Simulation summary

When VNbAl4Li2N8 (P2_1) is calculated with r2SCAN, the volume is 11.0 Å³/atom.

We ran r2SCAN on Nb12HfO29 (I-4m2) and found that its volume is 13.4 Å³/atom.

We ran r2SCAN on Tm3As2S3 (I4/mmm) and found that its volume is 20.8 Å³/atom.

When ZnSi7As2 (I-4m2) is calculated with r2SCAN+rVV10, the volume is 20.5 Å³/atom.

We ran r2SCAN on Fe2Mn2AsSe2 (P4/nmm) and found that its volume is 17.5 Å³/atom.

When monoclinic NaN3 is calculated with r2SCAN+rVV10, the volume is 13.5 Å³/atom.

When BeHgTe2 (I-42d) is calculated with r2SCAN+rVV10, the volume is 27.7 Å³/atom.

When m-Al13Co4 (C2/m) is calculated with r2SCAN, the volume is 14.0 Å³/atom. Experiment gives Al13Co4 (Pmn21) a volume of 14.27 Å³/atom (diffraction).